Calculated properties

With HSE06, we obtain for rhombohedral CuBeSCl (space group R3m, rhombohedral) a calculated minimum direct band gap of 4.15 eV.

Calculations on orthorhombic Co₂GeTe₅ (space group Pnnm, orthorhombic) with r2SCAN+rVV10 yield a maximum local magnetic moment of 1.15 Bohr magnetons, a μ_0M_s of 0.12 T, a Fermi-level spin polarization magnitude of 57 % and a ferromagnetic stabilization energy relative to the lowest competing magnetic order of 67 meV per magnetic atom.

Calculations on Mn4Hg (space group I4/m) with r2SCAN yield a modulus of rigidity of 43 GPa and a Young's modulus of elasticity of 109 GPa.

Calculations on trigonal NaGaCr₂O₄ (space group P3m1, trigonal) with r2SCAN+U yield an E_f of -2.06 eV per atom.

With PBEsol, we obtain for hexagonal DyFe₃Co₂ (space group P6/mmm, hexagonal) (compare: mixture) (remark: 4f moments left out) a highest PBEsol on-site magnetic moment of 2.36 Bohr magnetons.

Calculations on orthorhombic Zn₂Sc₂O₅ (space group Pnma, orthorhombic) with r2SCAN yield an average volume per atom of 12.1 A^3/atom.

With r2SCAN+rVV10, we obtain for orthorhombic CdGa₆GeAs₈ (space group Imm2, orthorhombic) a magnetic moment per atom of 0.00 μ_B/atom.

With r2SCAN+rVV10, we obtain for tetradymite-type Sb₂Te₂Se a compression modulus of 31 GPa. In experiments on Sb2Te2Se (R-3m), the bulk modulus is 44 GPa (powder, high-pressure X-ray diffraction).